First-principles data

Crystal, Symmetry, System, Method, Remark, Computed band-gap energy [eV], observed
Mo₃WSe₈, Pmm2, (010) in-plane biaxial strain of +1.5%, GW (G0W0 from PBE), -, 1.19, -
ZnCdGa4Se8, C2, -, DFT (PBE), -, 1.10, -
SnCaCl₄, P4/nmm, -, GLLB-SC, -, 5.00, -
InAlSeTe₂, -, "ultrathin sheet, constrained to the SbInSeTe₂ lattice", PW91, -, 0.00, -
Ba₆GeN₂Te, P6̄m2, -, HSE06@PBE, "doubtful: the step to a band edge, which was taken from another method's bands, may not hold here", 0.67, -
GeSi₅, I4̄m2, -, GW (G0W0 from PBE), -, 1.02, -
MoSnS₄, P6̄m2, (0001) in-plane biaxial strain of +0.75%, GW (G0W0 from LDA), -, 0.40, -
cubic PbHfO3, Pm-3m, at 16 GPa, HSE06@PBE, -, 3.51, "PbHfO3 (perovskite, Pbam) at ambient pressure: band gap 3.4 eV (optical measurement)"
WC-type molybdenum mononitride, P6̄m2, (0001) in-plane biaxial strain of -3%, DFT (PBEsol), -, 0.00, "unstrained MoN (phase not stated): band gap 0 eV (a metal, no gap)"
hexagonal GaInO₃, P6₃/mmc, -, HSE06@PBE, -, 3.37, "GaInO3 (β-Ga2O3 type, C2/m): band gap 3.3 eV (approximate)"
Ga3PAs2, Imm2, -, DFT (PBE), -, 0.54, -
CdHgSeTe, Pmm2, -, DFT (r2SCAN), doubtful: the gap is so narrow that the bands may be crossed or inverted, 0.08, -
Rh₂LaAs₂, P4/nmm, "under biaxial strain of +1.5% in the (001) plane, other dimensions fixed", DFT (PBE), -, 0.00, "unstrained Rh2LaAs2 (tetragonal CaBe2Ge2-type, P4/nmm): band gap 0 eV (metallic, no gap)"
Cr3RuCN3, P3m1, -, SCAN, -, 0.00, -
SrBaRu2O6, Fm-3m, -, AM05, -, 0.00, -
Cd₃SeTe₂, P3m1, -, GW (G0W0 from PBE), -, 0.79, -
Hg₂MgS₃, P3m1, -, HSE06@PBE, -, 1.19, -
Ga₂In₂SSe₃, -, ultrathin sheet, hybrid DFT (HSE06), -, 2.40, -
Ir2NbMoO8, Pm, -, DFT (PBEsol), -, 0.00, -
ZnCd₂STe₂, Imm2, (001) in-plane biaxial strain of -1%, DFT (PBEsol), -, 0.60, -
Al₃Ga₂InAs₆, Pm, [010]–[001] shear strain: +3%, DFT (PBEsol), -, 0.69, -
Ta5AlC6, Pmmm, -, rev-vdW-DF2, -, 0.00, -
In2GaAl3P6, Cm, on the lattice of In2GaAl3As6, DFT (PBE), -, 0.86, -
Al₂WMn, P4/mmm, -, DFT (PBEsol), -, 0.00, -